[DFT (LDA)] trigonal Al2GaN3 (#156), ordering with P3m1 symmetry, 17% of pairs unlike: calculated density = 4.347 g/cm³, mean nearest-neighbour distance = 1.894 Å, lattice constant a = 3.115 Å, c-axis lattice parameter = 15.07 Å
[DFT-PBE] tetragonal Ga2Ni2YC (#139): calculated density = 6.447 g/cm³, mean nearest-neighbour distance = 2.202 Å, lattice constant a = 3.618 Å, c-axis lattice parameter = 14.08 Å, average first-shell bond length around the Ga site = 1.957 Å
[DFT-PBEsol] trigonal YOF: calculated density = 5.322 g/cm³, mean nearest-neighbour distance = 2.304 Å, lattice constant a = 3.774 Å, c-axis lattice parameter = 18.81 Å, mean bond length between the Y site and its 8 nearest neighbours = 2.333 Å [experimental value: density = 5.23 g/cm³ (rhombohedral, powder, X-ray density, X-ray diffraction), a = 3.797, c = 18.89 Å (diffraction)]
[DFT-PBEsol] orthorhombic WNbRbO6 (#74): calculated density = 5.466 g/cm³, mean nearest-neighbour distance = 2.047 Å, lattice constant a = 7.292 Å, unit-cell parameter b = 7.350 Å, c-axis lattice parameter = 10.39 Å, mean bond length between the Rb site and its 18 nearest neighbours = 3.570 Å
[DFT-PBEsol] orthorhombic CuNd2O4 (#69): calculated density = 7.928 g/cm³, mean nearest-neighbour distance = 2.062 Å, lattice constant a = 5.244 Å, unit-cell parameter b = 5.253 Å, c-axis lattice parameter = 12.65 Å, mean bond length between the Cu site and its 4 nearest neighbours = 1.856 Å [experimental value: CuNd2O4 (tetragonal, I4/mmm): density = 7.3 g/cm³]
[DFT-PBEsol] tetragonal ordered Zr0.5Hf0.5S2 (#115): calculated density = 5.539 g/cm³, mean nearest-neighbour distance = 2.526 Å, lattice constant a = 4.350 Å, c-axis lattice parameter = 6.304 Å, mean bond length between the S site and its 2 nearest neighbours = 2.526 Å
[PBE+D3(BJ)] Al8Te2Se3S3 (P3m1): calculated density = 3.372 g/cm³, mean nearest-neighbour distance = 2.456 Å, lattice constant a = 3.749 Å, c-axis lattice parameter = 32.53 Å, mean bond length between the Al site and its 4 nearest neighbours = 2.486 Å
[DFT-PBE] trigonal BiCd2AsSe6 (#157): calculated density = 6.014 g/cm³, mean nearest-neighbour distance = 2.673 Å, lattice constant a = 6.705 Å, c-axis lattice parameter = 6.967 Å, average first-shell bond length around the Se site = 2.826 Å
[DFT-PBEsol] Bi4NO4Cl (C2/m): calculated density = 8.994 g/cm³, mean nearest-neighbour distance = 2.297 Å, lattice constant a = 11.67 Å, unit-cell parameter b = 3.580 Å, c-axis lattice parameter = 8.481 Å, angle β between the conventional lattice vectors a and c = 98.51 degrees
[DFT-PBEsol] CrMoO6 (P4mm): calculated density = 3.776 g/cm³, mean nearest-neighbour distance = 1.710 Å, lattice constant a = 5.066 Å, mean bond length between the Cr site and its 5 nearest neighbours = 1.739 Å
[DFT-PBE] Ti3P2S3 (P-62m): calculated density = 3.701 g/cm³, mean nearest-neighbour distance = 2.443 Å, lattice constant a = 6.792 Å, c-axis lattice parameter = 3.388 Å, mean bond length between the S site and its 3 nearest neighbours = 2.367 Å
[DFT-PBE] orthorhombic ordered NaTa0.5Nb0.5O3 (#25): calculated density = 5.447 g/cm³, mean nearest-neighbour distance = 2.067 Å, lattice constant a = 3.960 Å, unit-cell parameter b = 7.919 Å, c-axis lattice parameter = 4.042 Å, mean bond length between the Na site and its 12 nearest neighbours = 2.830 Å
[DFT-PBE] tetragonal CoRu2W (#123): calculated density = 13.70 g/cm³, mean nearest-neighbour distance = 2.667 Å, lattice constant a = 3.791 Å, c-axis lattice parameter = 3.754 Å, mean bond length between the W site and its 12 nearest neighbours = 2.672 Å
[DFT-PBEsol] Pb5HgSTe5 (Cm): calculated density = 6.937 g/cm³, mean nearest-neighbour distance = 2.915 Å, lattice constant a = 16.27 Å, unit-cell parameter b = 4.708 Å, c-axis lattice parameter = 11.94 Å, angle β between the conventional lattice vectors a and c = 93.04 degrees
[DFT (r2SCAN)] monoclinic NbTaZrSi6 (#3): calculated density = 6.513 g/cm³, mean nearest-neighbour distance = 2.592 Å, lattice constant a = 4.843 Å, unit-cell parameter b = 6.666 Å, c-axis lattice parameter = 4.844 Å, angle β between the conventional lattice vectors a and c = 119.5 degrees
[DFT-PBE] rhombohedral CsS2O6 (#166): calculated density = 4.689 g/cm³, mean nearest-neighbour distance = 1.850 Å, lattice constant a = 6.610 Å, c-axis lattice parameter = 16.45 Å, mean bond length between the S site and its 6 nearest neighbours = 1.784 Å
[DFT-PBEsol] orthorhombic TiTa5C3N3 (#44): calculated density = 12.35 g/cm³, mean nearest-neighbour distance = 2.088 Å, lattice constant a = 5.843 Å, unit-cell parameter b = 9.070 Å, c-axis lattice parameter = 5.229 Å, mean bond length between the Ti site and its 3 nearest neighbours = 2.073 Å
[DFT (r2SCAN)] cubic Al2RhRu (#225): calculated density = 8.126 g/cm³, mean nearest-neighbour distance = 2.577 Å, lattice constant a = 5.952 Å, shortest interatomic distance involving Rh = 2.577 Å
[DFT-PBE] tetragonal AlSc2YN4 (#119): calculated density = 4.599 g/cm³, mean nearest-neighbour distance = 2.191 Å, lattice constant a = 4.590 Å, c-axis lattice parameter = 8.973 Å, mean bond length between the Al site and its 6 nearest neighbours = 2.244 Å
[DFT-PBEsol] orthorhombic NbZr2HfSi4 (#47): calculated density = 6.966 g/cm³, mean nearest-neighbour distance = 2.670 Å, lattice constant a = 3.786 Å, unit-cell parameter b = 4.683 Å, c-axis lattice parameter = 7.612 Å, mean bond length between the Nb site and its 4 nearest neighbours = 2.649 Å
[rev-vdW-DF2] monoclinic Pb3GeO4 (#8): calculated density = 8.748 g/cm³, mean nearest-neighbour distance = 2.125 Å, lattice constant a = 5.062 Å, unit-cell parameter b = 4.921 Å, c-axis lattice parameter = 11.56 Å, angle β between the conventional lattice vectors a and c = 91.23 degrees
[DFT-PBEsol] rhombohedral Ca2BVO6 (#146): calculated density = 3.475 g/cm³, mean nearest-neighbour distance = 1.690 Å, lattice constant a = 5.111 Å, c-axis lattice parameter = 15.08 Å, mean bond length between the Ca site and its 6 nearest neighbours = 2.336 Å
[r²SCAN+D3(BJ)] Pt2S2SeTe (P3m1): calculated density = 8.851 g/cm³, mean nearest-neighbour distance = 2.513 Å, lattice constant a = 3.585 Å, c-axis lattice parameter = 11.14 Å, mean bond length between the Pt site and its 6 nearest neighbours = 2.537 Å
[DFT-PBE] cubic NiFe (#221): calculated density = 8.202 g/cm³, mean nearest-neighbour distance = 2.470 Å, lattice constant a = 2.852 Å, mean bond length between the Ni site and its 8 nearest neighbours = 2.470 Å [experimental value: NiFe (tetrataenite, P4/mmm): density = 8.275 g/cm³ (calculated from cell)]